Computed values

| compound | space group | system | theory | result | measured |
|---|---|---|---|---|---|
| triclinic Ba$_5$Ti$_2$N$_6$ | P-1 | neutral missing N atom, nitrogen-rich environment | r2SCAN | formation energy 3.32 eV | - |
| L11 NiCu | - | neutral missing Ni atom | r2SCAN | change of the net moment by a vacancy 0.10 μB | - |
| half-Heusler ZrCoSb | F-43m | - | r2SCAN | density 8.09 g/cm³; energy above competing phases -222 meV/atom; cohesive energy 5.09 eV/atom | - |
| alpha-quartz SiO$_2$ | - | Al replacing Si | the study of a defect (r²SCAN, along one configuration coordinate) | width of the defect's emission band at half its height, at 300 K 0.87 eV; defect's Huang-Rhys factor 15.7 | - |
| monoclinic Rh$_3$Bi$_2$Se$_2$ | C2/m | - | r2SCAN | theoretical band gap 0.00 eV | - |
| chalcopyrite ZnGeSb2 | I-42d | - | r2SCAN | formation energy -0.06 eV per atom | - |
| (131)-oriented monoclinic Sc$_6$SiS$_5$ surface | C2/m | - | r2SCAN | surface energy 0.69 J/m² | - |
| LiMgN | Pnma | - | evGW0 from r²SCAN | least direct gap by evGW0 4.33 eV | LiMgN (alloy, Fm-3m): band gap 3.2 eV (photoacoustic spectroscopy) |
| (0001)-oriented Cr$_2$AlC MAX phase surface | P6$_3$/mmc | - | r2SCAN | adsorption energy of whole H2O in r2SCAN -0.94 eV | - |
| stannite Cu2ZnSiS4 | I-42m | - | an optimally tuned hybrid (PBE-based, with a spin-orbit correction) | theoretical excess of the least direct gap over the band gap, by the optimally tuned hybrid 0.00 eV | - |
| orthorhombic Ba$_2$SiO$_4$ | - | - | HSE06 | theoretical least direct gap 6.48 eV | - |
| Sc2C | P-3m1 | - | r2SCAN | bulk modulus 82 GPa | - |
| La3Fe5O12 | Ia-3d | - | r²SCAN+U | magnetic moment 0.25 μB per atom | - |
| double perovskite La$_2$ZnTiO$_6$ | - | - | r2SCAN | theoretical band gap 3.37 eV | band gap 3.9 eV (powder, diffuse reflectance) |
| M-type GdTaO4 | C2/c | (010) surface | r2SCAN | ionization energy 7.66 eV | - |
| orthorhombic TlCu$_2$O$_2$ | Imma | - | r²SCAN, with faces that a learned potential relaxed and DFT didn't | formation energy of a 5 nm particle, from slabs that a learned potential relaxed and DFT didn't -0.583 eV per atom | - |